Within HSE, AgAlS₄Si [#82] ((001) plane strained biaxially by +1%, remaining dimensions unchanged) is found to have a calculated smallest direct gap of 4.299 eV.

Within HSE06+D3(BJ), NbS₆Sn₂ [#148] is found to have a formation energy of -0.7 eV per atom.

Nb₃V [#123] was studied in GGA-PBEsol (remark: without LO-TO splitting), where its highest zone-center phonon frequency equals 238 cm⁻¹.

GaSc₂Zr [#123] was studied in r²SCAN+SOC, where its volume equals 21 Å³ per atom.

Within GGA-PBEsol, CsRbNa2Zr2O6 [Amm2] is found to have a mean electronic relative permittivity of 3.329 and a long-wavelength refractive index (mean over directions) of 1.824.

AsBe₂PRa [#63] was studied in BEEF-vdW, where its hole mass (harmonic mean over directions) equals 0.231 m_e and its highest zone-centre vibration of the computed cell equals 541.5 cm⁻¹.

Within GGA-PBEsol, Ag2ZnHfTe4 [I-4] is found to have a mean electron effective mass of 0.45 electron masses.

Within r²SCAN, Ga2AlP2As [Imm2] is found to have a formation energy of -0.6 eV per atom.

scandium(III) selenide [#62] was studied in LDA, where its volume equals 20 Å³ per atom.

GeO₂Sn [#4] was studied in LDA, where its volume equals 15 Å³ per atom.

Within PET-OMat-S (machine-learned potential), Hg₃MgSe₄ [#160] is found to have a bulk modulus of 42 GPa.

Within GGA-PBEsol, chalcopyrite BCuS₂ (uniaxial strain ∥ [001]: +4.5%, transverse dimensions constant) is found to have a calculated smallest direct gap of 1.931 eV. In the lab, BCuS2 (I-42d) shows an optical gap of 3.61 eV (at an unstated temperature, by diffuse reflectance, on a powder).

Within r²SCAN, AuCsHgTe₂ [#67] is found to have a calculated smallest direct gap of 1.355 eV.

S₃SeSn₂ [#46] was studied in HISS, where its calculated smallest direct gap equals 1.874 eV.

BiO₃Sb [#33] (uniaxial strain ∥ [100]: +3%, transverse dimensions constant) was studied in HSE, where its calculated band gap equals 3.4 eV.

AlN₃Sc₂ [#71] (pressurized to 4 GPa) was studied in BEEF-vdW, where its calculated smallest direct gap equals 1.685 eV.

Within HSE, InFeB2O6 [R-3] (remark: not the ground state) is found to have a volume of 10 Å³ per atom.

Hg₃MgSTe₃ [#38] was studied in PET-OMat-S (machine-learned potential), where its shear modulus (Hill average) equals 12.60 GPa, its Young's modulus (Hill average) equals 33.85 GPa, its Poisson's ratio (Hill average) equals 0.343, its longitudinal speed of sound in a polycrystal equals 2.870 km/s, its transverse speed of sound in a polycrystal equals 1.401 km/s and its elastic Debye temperature equals 145.1 K.

Within GGA-PBEsol, LiFe2SiP [I4mm] is found to have a volume of 13 Å³ per atom.

Cd₄STe₄Zn [#160] (-1.5% isotropic strain within the (112̄0) plane) was studied in SCAN+rVV10, where its calculated band gap equals 0.6 eV.

Within vdW-DF, Ca₂F₂Na₂SeTe [#99] is found to have a volume of 22 Å³ per atom.

Within GGA-PBEsol, vanadium diphosphide [#12] (remark: without LO-TO splitting) is found to have a highest zone-center phonon frequency of 462 cm⁻¹.

Within HSE, Ta5Pt [C2/m] (+1.5% biaxial strain in the (100) plane) is found to have a volume of 18 Å³ per atom.

Within GGA-PBEsol, PtCu2Al2 [P3m1] is found to have an elastic constant C33 of 291.0 GPa, an elastic constant C44 of 48.37 GPa, a Poisson's ratio (Hill average) of 0.320, a longitudinal speed of sound in a polycrystal of 5.009 km/s, a transverse speed of sound in a polycrystal of 2.578 km/s and an elastic Debye temperature of 352.3 K.